Simulation summary

NaRhCl6 (R-3) / GGA-PBEsol / formation energy -0.74 eV/atom
SnMo<sub>3</sub>S<sub>5</sub>Te<sub>3</sub> (#156) / r²SCAN (remark: doubtful: it includes the strain energy of another functional's geometry) / formation energy -0.51 eV/atom
Cs<sub>2</sub>K<sub>2</sub>Mg<sub>4</sub>Bi<sub>3</sub>Sb (#107) / PET-OMat-S (machine-learned potential) / formation energy -0.49 eV/atom
L10 PdCu / HSE06 (remark: doubtful: it includes the strain energy of another functional's geometry) / formation energy -0.21 eV/atom [experiment: PdCu (Pm-3m): formation enthalpy -25.3 kJ/mol, or -0.131 eV/atom]
Ti<sub>2</sub>Pt<sub>2</sub>GeSi (#115) / r²SCAN / formation energy -1.03 eV/atom
ZrAgGa (P-6m2) / r2SCAN-L / formation energy -0.30 eV/atom
CdY<sub>3</sub>N (#221) / GGA-PBEsol / formation energy -0.95 eV/atom
vacancy-ordered double perovskite Cs<sub>2</sub>TiCl<sub>6</sub> / WC / formation energy -1.92 eV/atom [experiment: formation enthalpy -1797 kJ/mol]